At the PBE level, Fe3GaBi (space group R-3m, #166) (+0.8% (0001) biaxial strain) shows an atomic volume of 15.6 Å3/atom. At the PET-OMat-S (machine-learned potential) level, BeCdSi2P4 (space group I-4) shows an atomic volume of 19.2 Å3/atom. At the LDA level, InGa2AlSe6 (space group R3, #146) shows an atomic volume of 21.7 Å3/atom. At the Tersoff (force field) level, Ge3Si (space group P-3m1, #164) (-0.8% axial strain in the [0001] direction) shows an atomic volume of 21.8 Å3/atom. At the SevenNet-l3i5+D3(BJ) (machine-learned potential) level, KAlZr2O6 (space group Amm2) shows an atomic volume of 18.3 Å3/atom. According to PET-MAD-S 1.6 (machine-learned potential), Ag2CuAl (space group P3m1, #156) (+1.6% axial strain in the [11-20] direction) has an atomic volume of 15.5 Å3/atom. At the PBEsol level, Ti2SiGe (space group Pmmm) shows an atomic volume of 14.9 Å3/atom. According to PBEsol, SiSn (space group R-3m, #166) has an atomic volume of 26.7 Å3/atom. According to PBEsol, VWO5 (space group I4mm) (at 3 GPa) has an atomic volume of 16.1 Å3/atom. At the PBEsol level, Cd2STe (space group P3m1, #156) (+0.5% axial strain in the [11-20] direction) shows an atomic volume of 29.4 Å3/atom. According to r²SCAN, cubic PbHfO3 (space group Pm-3m, #221) (Pm-3m starting model) has an atomic volume of 13.9 Å3/atom. When PbHfO3 (Pbam) is measured, the volume is 14.10 Å³/atom (100 K, diffraction). According to PBE+U, KAgNiO2 (space group Cccm, #66) has an atomic volume of 16.0 Å3/atom. According to r2SCAN+D3(BJ), MgZnO2 (space group P3m1) has an atomic volume of 11.7 Å3/atom. According to PBE, Pb2LaNbO6 (space group Pmm2) has an atomic volume of 18.3 Å3/atom. At the LDA level, B2 HfPt (space group Pm-3m, #221) shows an atomic volume of 17.4 Å3/atom. Measurements on it find a volume of 16.85 Å³/atom (diffraction). According to PET-OMat-S (machine-learned potential), MnRhCd2 (space group Fm-3m, #225) (at 3 gigapascals) has an atomic volume of 16.8 Å3/atom. According to PBE, AgNiO4 (space group Amm2, #38) has an atomic volume of 10.7 Å3/atom. At the PBE level, PdNi3Si2 (space group P-3m1, #164) shows an atomic volume of 11.9 Å3/atom. According to PET-OMAD-S (machine-learned potential), Li3BiO4 (space group Pmn21, #31) has an atomic volume of 11.9 Å3/atom. At the PBEsol level, VWN2 (space group P3m1, #156) shows an atomic volume of 11.1 Å3/atom. According to PBEsol, GaAlN2 (space group P3m1, #156) has an atomic volume of 10.9 Å3/atom. At the Buckingham (force field) level, brookite TiO2 (space group Pbca) (-1.5% uniaxial strain along [010]) shows an atomic volume of 10.5 Å3/atom. As measured, unstrained TiO2 (Pbca) has a volume of 10.72 Å³/atom (diffraction). At the PET-OMat-S (machine-learned potential) level, ScGaAl2N4 (space group P3m1, #156) (-0.5% (0001) biaxial strain) shows an atomic volume of 11.8 Å3/atom. At the PBEsol level, PtCuAl2 (space group P21) shows an atomic volume of 13.9 Å3/atom.